Calculations on LaCuGe (P-6m2, no. 187) ((0001)-plane biaxial strain: -0.75%) with SCAN yield a volume of 21 Å³/atom.
Calculations on Bi$_3$InS$_6$ (R3m, no. 160) with DFT-LDA yield a volume of 24 Å³/atom.
With PET-OMat-S (machine-learned potential), we obtain for Mn3Si2Te6 (P-31c) (remark: not the ground state) a volume of 28 Å³/atom.
Calculations on Hf$_2$NbGa$_2$ (P4/mbm, no. 127) with DFT (PBEsol) yield a volume of 18 Å³/atom.
Calculations on Nb8Mn (I4/mmm) with DFT (r2SCAN) yield a volume of 17 Å³/atom.
Calculations on BaIrF$_6$ (R-3m, no. 166) (-3% axial strain in the [11-20] direction) with DFT (r2SCAN) yield a volume of 15 Å³/atom. Experimentally, unstrained BaIrF6 (R-3) has a volume of 14.38 Å³/atom (293 K, diffraction).
Calculations on Zr4Ti4CdAg3 (I4mm) with r²SCAN+SOC yield a volume of 19 Å³/atom.
With HSE06+D3, we obtain for CSe$_2$ (P4$_2$/mnm, no. 136) a volume of 36 Å³/atom.